Computed values

Within PET-MAD-S 1.6 (machine-learned potential), wurtzite SiGe (space group P63mc) (-1.5% uniaxial strain along [1-100]) is found to have a volume per atom of 21.2 Å³/atom.
tetragonal LaLi3 (space group P4/mmm) was studied in GGA-PBE, where its lowest Γ-point phonon frequency excluding acoustic modes (imaginary reported as negative) equals -131.6 1/cm.
monoclinic ordered Sc0.5Al0.5N (space group Cm) (ε_[001] = +1.5%, uniaxial) was studied in r²SCAN, where its a equals 5.826 Å, its length of lattice vector b equals 10.03 Å, its length of lattice vector c equals 5.002 Å, its density equals 3.406 g/cm³, its mean NN distance equals 1.938 Å and its smallest first-neighbour distance of scandium equals 2.062 Å.
tetragonal GaZn4Ni5 (space group P4/m) was studied in GGA-PBEsol, where its electronic DOS in a window of about ±0.2 eV centered on the Fermi energy equals 0.534 states/eV per atom.
Within PBE+D3(BJ), TaNbS2Te2 (space group P-6m2) (-3% biaxial strain in the (0001) plane) is found to have a volume per atom of 20.5 Å³/atom.
Within r²SCAN, a sheet of GeSnS2Se2 is found to have a directional harmonic mean hole mass ⟨1/mh*⟩⁻¹ of 0.445 m_0.
hexagonal MoTiTe4 (space group P-6m2) was studied in rev-vdW-DF2, where its heat of formation equals -0.42 eV atom⁻¹.
Within PET-OMat-S+D3(BJ) (machine-learned potential), MgZn3O4 (space group P3m1) is found to have a volume per atom of 12.1 Å³/atom.
cubic ZrSrO3 (space group Pm-3m) was studied in GGA-PBEsol (remark: without LO-TO splitting), where its highest optical phonon frequency at Γ equals 570 1/cm.
rhombohedral In2BAl2As5 (space group R3m) was studied in r²SCAN (remark: doubtful), where its electronic DOS in a window of about ±0.2 eV centered on the Fermi energy equals 0.024 states/eV per atom.
tetragonal ordered GaP0.5As0.5 (space group P-4m2) was studied in WC, where its theoretical minimum direct band gap equals 0.987 eV. In experiments on GaP0.5As0.5 (alloy, F-43m), the smallest direct gap is 2.04 eV (polycrystal, 1e+17 carriers per cm³, 300 K, electroreflectance).
monoclinic NbLuO4 (space group P2/c) (+0.75% (001) biaxial strain) was studied in r²SCAN, where its strain energy equals 0.907 meV per atom and its half-trace of the in-plane stress tensor (compression negative) equals 2.127 GPa.
Within GGA-PBE, orthorhombic Nb2TaN3 (space group Cmcm) (33% unlike-species pairs, Cmcm ordering) is found to have an electronic DOS in a window of about ±0.4 eV centered on the Fermi energy of 0.192 states/eV per atom and an energy per atom referenced to the Amm2 atomic arrangement of -0.889 meV per atom.
tetragonal Hf2CaPbO6 (space group I-42m) was studied in MACE-MPA-0 (machine-learned potential), where its heat of formation equals -3.12 eV atom⁻¹.
Within RPBE, ZrW2Mo (space group P2/m) is found to have a volume per atom of 17.5 Å³/atom.
trigonal ordered In0.5Ga0.5As (space group P3m1) was studied in LDA, where its volume per atom equals 24.9 Å³/atom.
Within r²SCAN, hcp Pd (space group P63/mmc) is found to have an electronic DOS in a window of about ±0.2 eV centered on the Fermi energy of 2.211 states/eV per atom and a ⟨vF⟩ of 2.361 10⁵ m/s.
Within rSCAN, Cr2PAs (space group P-6m2) is found to have a net magnetization of 1.34 μB/atom.
Within PET-OMat-S (machine-learned potential), tetragonal Al2YInN4 (space group P-42m) is found to have a K0 of 145 GPa.
Within HSE06@PBE, SnSiO4 (space group Cc) is found to have a theoretical band gap of 4.54 eV.
Within GGA-PBE, SnWO5 (space group I4mm) is found to have a density of 4.747 g/cm³, a mean NN distance of 1.872 Å, an a of 5.341 Å, a length of lattice vector c of 9.383 Å and a mean bond length between the Sn site and its 5 nearest neighbours of 2.006 Å.
Within LAK, orthorhombic Sn2CdBa (space group Amm2) (remark: doubtful: it includes the strain energy of another functional's geometry) is found to have a heat of formation of -0.18 eV atom⁻¹.
A 2D sheet of Y2Se3 (in the Bi2Se3 lattice) was studied in MS2, where its electron affinity (EA) equals 4.51 eV.
Within r²SCAN, orthorhombic K2TeOF4 (space group Cmcm) (pressure: 5 GPa) is found to have an a of 6.071 Å, a length of lattice vector b of 12.43 Å, a length of lattice vector c of 6.407 Å, a density of 4.092 g/cm³, a mean NN distance of 2.136 Å and a smallest first-neighbour distance of fluorine of 2.053 Å. Measurements on K2TeOF4 (Cmcm) find a = 6.3, b = 13.989, c = 6.517 Å (diffraction, on the paper's own axes).
Within GGA-PBE, cubic MnKH3 (space group Pm-3m) (ferromagnetic (111) sheets with alternating magnetization) is found to have a largest single-site spin moment (m_max) of 4.019 μB.
Within rSCAN, cubic Al2YScO6 (space group Fm-3m) is found to have a directional harmonic mean hole mass ⟨1/mh*⟩⁻¹ of 0.691 m_0.
orthorhombic Al4GaIn2P7 (space group Imm2) was studied in GGA-PBE, where its longest In–X distance (X = first-shell neighbor) equals 2.564 Å.
HfGeO4 (space group P-4m2) (on the lattice of HfTiO4) was studied in LDA, where its theoretical minimum direct band gap equals 0.673 eV.
Within GGA-PBEsol, orthorhombic Ba3B2N4 (space group P2_12_12_1) (+2.4% (001) biaxial strain, out-of-plane dimension fixed) is found to have a mean NN distance of 1.819 Å, a smallest first-neighbour distance of boron of 1.346 Å and a longest B–X distance (X = first-shell neighbor) of 1.359 Å.
CrMoO6 (space group P4212) was studied in GGA-PBEsol, where its electronic DOS in a window of about ±0.4 eV centered on the Fermi energy equals 0.107 states/eV per atom.
CdCl2-type NiCl2 (space group R-3m) was studied in vdW-DF-cx, where its K0 equals 30 GPa. As measured, it has a bulk modulus of 25.3 GPa.
Within LDA, fluorite TiO2 (space group Fm-3m) is found to have a volume per atom of 8.9 Å³/atom. Experiment gives TiO2 (P42/mnm) a volume of 10.38 Å³/atom (diffraction).